First-principles data

formula, symmetry, system, measured, method, remark, result
GaCl₃, -, two-dimensional (2D) nanosheet, -, BLYP+D3, -, IP 7.63 eV
tetragonal Hf₂RuZn(110) surface, No. 123, 13.6 Å thick film, -, rMS-RPBEl, -, computed energy gap 0.00 eV
tetragonal BaCuAlSi₂, No. 119, "tin dopant on a silicon site (SnSi), sublattice concentration 1/10", -, DFT-LDA, doubtful: it includes the strain energy of another functional's geometry, substitutional energy 0.10 eV
rhombohedral Sc₂Ag₂C(112̄0) surface, No. 166, 9.7 Å thick film, -, DFT-LDA, doubtful: it includes the strain energy of another functional's geometry, surface formation energy 1.44 J/m^2
IrRhCo2Al4, P4/mmm, -, -, BEEF-vdW, -, V/N 12.8 Å^3/atom
monoclinic Y₆AuSe₅(010) surface, No. 12, 6.1 Å thick film, -, DFT (PBEsol), -, electronic DOS in a window of about ±0.2 eV centered on the Fermi energy 0.685 states/eV per atom
Ti2Ni2Al, P4/mbm, "(100) surface, 13.4 Å film", -, HSE12s, -, computed energy gap 0.00 eV
monoclinic MoWVReTe₈, No. 8, -, -, r2SCAN+rVV10, -, V/N 25.6 Å^3/atom
rhombohedral SrRu₂IrGa₄, No. 166, "neutral vacancy on the strontium sublattice (VSr), simulation box of 32 atoms", -, r2SCAN+SOC, -, electronic DOS in a window of about ±0.4 eV centered on the Fermi energy 0.529 states/eV per atom
hexagonal Ni₆Zn₂Ge(101̄0) surface, No. 189, 17.6 Å thick film, -, vdW-DF2, doubtful: it includes the strain energy of another functional's geometry, surface formation energy 1.16 J/m^2
hexagonal Ni₃N, No. 182, "neutral nitrogen interstitial (Nᵢ), simulation box of 24 atoms", -, DFT (PBEsol), -, electronic DOS in a window of about ±0.4 eV centered on the Fermi energy 0.589 states/eV per atom
tetragonal MnFe₃Co₂Si₂, No. 115, -, -, PET-OMat-S (machine-learned potential), -, formation energy referenced to the F4̄3m phases of Mn₂CoSi and Fe₂CoSi -6.169 meV/atom
Ba2SnPbRh2Ge4, Amm2, -, -, r2SCAN meta-GGA, -, incompressibility 77 GPa
tetragonal TiVGe(001) surface, No. 139, 6.9 Å thick film, -, r2SCAN meta-GGA, -, electronic DOS in a window of about ±0.2 eV centered on the Fermi energy 0.782 states/eV per atom
trigonal GaAl₂N₂P, No. 156, "neutral phosphorus interstitial (Pᵢ), simulation box of 24 atoms", -, HISS, -, electronic DOS in a window of about ±0.4 eV centered on the Fermi energy 0.052 states/eV per atom
tetragonal SrLa₂Sn₂, No. 127, "indium dopant on a tin site (InSn), sublattice concentration 1/12", -, DFT (PBEsol), -, substitutional energy 0.71 eV
LaCuGa3, Fmm2, -, "LaCuGa3 (I4mm): Debye temperature = 328 K (powder, calorimetric, heat capacity)", DFT (PBEsol), -, θD^el 327.6 K
tetragonal HfFeNiSi₂, No. 119, -, -, BEEF-vdW, doubtful: it includes the strain energy of another functional's geometry, formation energy from the elements -0.63 eV/atom
hexagonal FrZnBi(112̄0) surface, No. 187, 11.7 Å thick film, -, optPBE-vdW, -, computed energy gap 0.34 eV
monoclinic Nb₅V(010) surface, No. 12, 20.4 Å thick film, -, DFT (PBEsol), -, surface formation energy 2.25 J/m^2
monoclinic RhPt₂Pd₈(001) surface, No. 12, 11.8 Å thick film, -, BEEF-vdW, -, electronic DOS in a window of about ±0.2 eV centered on the Fermi energy 2.054 states/eV per atom
tetragonal Hf₂FeIn, No. 123, -, -, HSE06 hybrid DFT, -, computed energy gap 0.00 eV
Mg2Y3In, P4/mmm, "(110) surface, 10.6 Å film", -, DFT (PBEsol), -, surface formation energy 1.08 J/m^2
ScAlO₃ perovskite, No. 62, "tellurium dopant on an aluminum site (TeAl), sublattice concentration 1/8", -, r2SCAN meta-GGA, -, net spin magnetisation per cell 1 μ_B; largest on-site spin moment 0.166 μ_B
monoclinic Ti₂Te₃(100) surface, No. 12, 18.0 Å thick film, -, HSE06 hybrid DFT, doubtful, computed energy gap 0.42 eV
trigonal Hf₂ZrSiC₄(112̄0) surface, No. 156, 8.7 Å thick film, -, HSE06 hybrid DFT, -, mean nearest-neighbour (NN) spacing 2.015 angstrom; extent of the slab's atomic coordinates along the surface normal 7.238 angstrom; min. internuclear distance 1.784 angstrom
tetragonal ordered W₀.₂₅Mo₀.₇₅, No. 123, -, -, r2SCAN meta-GGA, -, length of lattice vector a 4.468 angstrom; c lattice constant 3.159 angstrom
trigonal Ba₃ScZr₂O₉, No. 164, -, -, r2SCAN meta-GGA, -, electronic DOS in a window of about ±0.4 eV centered on the Fermi energy 0.606 states/eV per atom
orthorhombic ordered Sn₀.₁₂₅Si₀.₈₇₅C, No. 25, -, -, DFT (PBEsol), -, "G_VRH 165.1 GPa; aggregate Young's modulus Y (VRH) 391.7 GPa; Poisson's ratio from the Hill-averaged bulk and shear moduli 0.186; hardness (Vickers, empirical estimate) 24.93 GPa"
Pb2CdO2I2, C2/m, "sheet, 1 layer", -, rVV10, -, conduction band minimum below the vacuum level 3.31 eV
tetragonal ordered Hf₀.₂₅Ti₀.₇₅Zn, No. 123, "neutral hafnium-on-titanium antisite (HfTi) (site 1 of 2), supercell size: 32 atoms, reference: pure elements", -, r2SCAN meta-GGA, -, ΔEf 0.07 eV
TiMoAlC, P63mc, "neutral C-on-Al antisite, 32-atom cell", -, r2SCAN meta-GGA, -, electronic DOS in a window of about ±0.4 eV centered on the Fermi energy 0.445 states/eV per atom